rocksalt PbSe (Fm-3m) / MACE-MPA-0 (machine-learned potential) / volume per atom: 30.2 Å^3/atom; vs lab value: volume 28.45 Å³/atom (120 K, diffraction)
B4 MgSe / PBEsol / volume per atom: 26.2 Å^3/atom
Zn6Te3S2Se (P-4m2) / PBEsol / volume per atom: 23.9 Å^3/atom
Be3CdS3Se (R3m) / PBEsol / volume per atom: 17.1 Å^3/atom
TiSnO4 (P63mc) / MACE-MPA-0 (machine-learned potential) / volume per atom: 27.4 Å^3/atom
ordered W0.8Mo0.2 (R-3m) / EAM (force field) / volume per atom: 15.9 Å^3/atom
Hf2SiGeO8 (Immm) / MACE-MPA-0 (machine-learned potential) / volume per atom: 10.7 Å^3/atom
Hf6C5 (C2/m) / PET-OMAD-S (machine-learned potential) / volume per atom: 13.4 Å^3/atom
rock-salt AgCl (Fm-3m) / PET-MAD-S 1.6 (machine-learned potential) / volume per atom: 21.5 Å^3/atom; vs lab value: volume 21.33 Å³/atom (diffraction)
Al2B2PN3 (P3m1) / PET-OMat-S (machine-learned potential) / volume per atom: 10.0 Å^3/atom
211 MAX phase Ti2AlC / PBEsol / volume per atom: 13.6 Å^3/atom
LiPSe2 (Cc) / PET-MAD-S 1.6 (machine-learned potential) / volume per atom: 21.9 Å^3/atom
chalcopyrite CuGaS2 (I-42d) / PET-OMAD-S (machine-learned potential) / volume per atom: 18.3 Å^3/atom; vs lab value: volume 18.75 Å³/atom (diffraction)
ordered SnS1.25Se0.75 (R3m) / r2SCAN / volume per atom: 25.0 Å^3/atom
CoFe (Cmmm) / EAM (force field) / volume per atom: 11.4 Å^3/atom; vs lab value: CoFe (Pm-3m): volume 11.66 Å³/atom (diffraction)
ordered Hf0.5Zr0.5O2 (Pc) / PBEsol / volume per atom: 11.1 Å^3/atom
Li2AuGa (F-43m) / PET-MAD-S 1.6 (machine-learned potential) / volume per atom: 14.8 Å^3/atom; vs lab value: volume 14.81 Å³/atom (diffraction)
CuPt (P4/mmm) / r2SCAN / volume per atom: 13.5 Å^3/atom
TaSiC2 (P63mc) / SevenNet-l3i5 (machine-learned potential) / volume per atom: 12.4 Å^3/atom
ordered Cd0.5Zn0.5Se0.5Te0.5 (P3m1) / PBEsol / volume per atom: 28.1 Å^3/atom
Sn3SiGe4 (P-43m) / revPBE / volume per atom: 29.0 Å^3/atom
ordered Mg0.5Cd0.5SO4 (Amm2) / PBEsol / volume per atom: 11.8 Å^3/atom
WMoN2 (Imm2) / PBEsol / volume per atom: 10.0 Å^3/atom
CuAl2-type Zr2Ni / PET-OMAD-S (machine-learned potential) / volume per atom: 17.7 Å^3/atom; vs lab value: volume 18.32 Å³/atom (diffraction)